Calculated properties

| crystal | symmetry | case | method | result | measured |
|---|---|---|---|---|---|
| ordered MnSe0.5Te0.5 | P-6m2, #187 | - | optB88-vdW | max. atomic spin moment ms 4.195 Bohr magnetons | - |
| ordered Hf0.5Ti0.5Si | P21/m, #11 | +1.6% isotropic strain within the (001) plane | PBEsol | lattice parameter along the a axis 5.180 Å; length of lattice vector b 3.744 Å; unit-cell parameter c 6.586 Å; ρ 7.349 g/cc; mean nearest-neighbour distance 2.543 Å; distance from titanium to the closest atom in its first coordination shell 2.594 Å | - |
| matlockite (PbFCl) | P4/nmm, #129 | ε = -4.5% along [001], all other strain components zero | PBEsol | ε(0) 28.1 | - |
| Lu2SbBi | R-3m | - | PBEsol | ρ 10.14 g/cc; mean nearest-neighbour distance 3.020 Å; lattice parameter along the a axis 4.286 Å; unit-cell parameter c 21.01 Å; ⟨dNN⟩ (Lu site, 6-fold coordination) 3.031 Å | - |
| ordered Ta0.5Nb0.5P | P-6m2, #187 | - | PBEsol+SOC | N(E) within ~0.2 eV of EF 0.175 states/eV per atom; average band velocity magnitude at EF 3.326 10⁵ m/s | - |
| Fe | Fm-3m | - | AM05 | N(E) within ~0.2 eV of EF 1.632 states/eV per atom; average band velocity magnitude at EF 3.773 10⁵ m/s; spin polarization near the Fermi level -6.78 %; isotropic shear modulus μ (Hill approximation) 190.5 GPa; aggregate Young's modulus Y (VRH) 476.1 GPa; C11 468.3 GPa | Fe (ferrite, Im-3m): Young's modulus = 206 GPa; Fe (α bcc, Im-3m): shear modulus = 82 GPa |
| ordered Cd0.5Zn0.5GeO3 | R3, #146 | - | PBE | lattice parameter along the a axis 5.132 Å; unit-cell parameter c 14.74 Å; ρ 6.211 g/cc; mean nearest-neighbour distance 1.951 Å | - |
| Mn2NiAuAs2 | R3m | - | revPBE | N(E) within ~0.2 eV of EF 0.236 states/eV per atom; spin polarization near the Fermi level 69.17 %; max. atomic spin moment ms 3.955 Bohr magnetons | - |
| KMgScN2 | P-4m2 | - | PBE+rVV10L | bulk elastic modulus 48 GPa | - |
| HfSiO4 | P-421m | at 5 GPa | WC | conduction-band effective mass 1.50 m_e | - |
| In2BSb3 | Imm2, #44 | ε = +2.4% along [001], all other strain components zero | PBEsol | N(E) within ~0.2 eV of EF 0.087 states/eV per atom; energy relative to the unstrained structure 4.210 meV/atom; tension-positive uniaxial stress 2.007 GPa | - |
| ordered AlP0.5As0.25Sb0.25 | Cm, #8 | - | GFN1-xTB (tight binding) | isotropic shear modulus μ (Hill approximation) 27.98 GPa; aggregate Young's modulus Y (VRH) 74.05 GPa | - |
| Pb2HfNbO6 | P4/mmm, #123 | at p = 9 GPa | PBE | DOS(EF) 0.401 states/eV per atom | - |
| MnBi2Se4 | - | sheet | SCAN | net spin moment 0.71 Bohr magnetons per atom | - |
| LiNb2AgO6 | R32, #155 | uniaxial strain ε = +1% along [0001] | PET-OMat-S (machine-learned potential) | energy relative to the unstrained structure 0.590 meV/atom; tension-positive uniaxial stress 1.611 GPa | - |
| theta-CuGa2 | - | +3% isotropic strain within the (001) plane | r2SCAN | V/N 15.8 Å³/atom | unstrained CuGa2 (P4/mmm): volume = 15.59 Å³/atom (diffraction) |